Simulation summary

In the lab, unstrained Au2Pb (Fd-3m) shows a volume of 20.75 Å³/atom (diffraction). When cubic Laves phase Au2Pb (+2% biaxial strain in the (001) plane) is calculated with revPBE, the V/N is 23 Å3/atom.
When EuRh4B4 [P42/nmc] is calculated with PBE+U, the net spin moment is 0.8 Bohr magnetons per atom.
When yttrium tantalum oxide (Y3TaO7) [C2221, #20] (+1.5% biaxial strain in the (001) plane) is calculated with GGA-PBEsol, the longest Ta–neighbour distance in the first coordination sphere is 2.044 angstrom and the (001) out-of-plane strain is -1.024 %.
When a sheet of V2O5 (+1.2% uniaxial strain along a shortest lattice vector) is calculated with GGA-PBE, the in-plane strain perpendicular to the loading direction is -0.944 %.
When C15 KBi2 is calculated with r2SCAN meta-GGA, the K0 is 32 GPa.
When Ge1 Hf1 N8 Si2 Zn4 [P1, #1] is calculated with vdW-DF-cx, the calculated direct band gap is 2.939 eV.
We ran AM05 on ordered Ge0.125Si0.875 [Pmm2, #25] (+4.5% shear strain between [100] and [010]) and found that its minimum optical phonon frequency ω_min at the Γ point (imaginary modes negative) is 104.0 cm^-1.
We ran PW91 on Fe2CoPt2Cu3 [Pmm2] and found that its density of states N(E) averaged over approximately EF ± 0.2 eV is 0.700 states/eV per atom, its spin polarization around the Fermi energy is -60.01 % and its maximum site-projected spin moment is 2.934 Bohr magnetons.